Formula, Symmetry, System, Functional, Remark, Result, observed
GeBi2Sb2Se7, No. 164, -, DFT (r2SCAN), -, mh* (harmonic average over directions) 0.257 mₑ, -
In4AuPdLa12, No. 189, -1.5% isotropic strain within the (0001) plane, BEEF-vdW, -, mean atomic volume 32.4 A^3/atom, -
B4P3As, No. 38, fixed B4P3Sb cell, DFT (r2SCAN), -, Debye temperature ΘD from the average sound velocity 900.4 K, -
Co2Ru10Mo3Ta, No. 139, at 10 gigapascals, PET-MAD-S 1.6 (machine-learned potential), -, mean atomic volume 13.2 A^3/atom, -
La4SbP2Te, No. 10, fixed La4SbP2Se cell, r²SCAN+SOC, -, density of states N(E) averaged over approximately EF ± 0.2 eV 0.306 states/eV per atom, -
Mn4WHf, No. 164, -, DFT (r2SCAN), -, elastic modulus C33 410.8 GPa; elastic modulus C44 71.76 GPa; Poisson's ratio (Voigt–Reuss–Hill average) 0.368; polycrystalline longitudinal sound velocity 5.432 km/s; polycrystalline shear wave velocity 2.480 km/s; Debye temperature ΘD from the average sound velocity 354.9 K, -
Ni2Co5Mn3, No. 156, -, DFT (r2SCAN), doubtful, net magnetic moment μ 2.00 μB per atom, -
Mo5Pd, Cmmm, on the lattice of Nb5Pd, DFT-PBEsol, -, density of states N(E) averaged over approximately EF ± 0.2 eV 1.050 states/eV per atom, -
SnB2O3F2, No. 157, -, hybrid DFT (HSE06), -, calculated Eg^dir 5.903 eV; VRH shear modulus G 45.63 GPa; Hill-averaged Young's modulus 110.2 GPa; elastic modulus C11 237.9 GPa; elastic modulus C12 67.06 GPa; elastic modulus C13 17.94 GPa, -
Sn3Y, No. 63, at 2 gigapascals, PET-OMat-S (machine-learned potential), -, bulk modulus B 65 GPa, -
wurtzite mercury(II) telluride, No. 186, -, r²SCAN+rVV10, -, mean atomic volume 35.0 A^3/atom, HgTe (F-43m): volume 33.85 Å³/atom (diffraction)
InCuIrTi, No. 216, fixed ZrIrCuIn cell, PET-OMat-S (machine-learned potential), -, VRH shear modulus G 5.80 GPa; Hill-averaged Young's modulus 17.08 GPa; elastic modulus C11 106.1 GPa; elastic modulus C12 100.7 GPa; elastic modulus C44 9.65 GPa; Poisson's ratio (Voigt–Reuss–Hill average) 0.472, -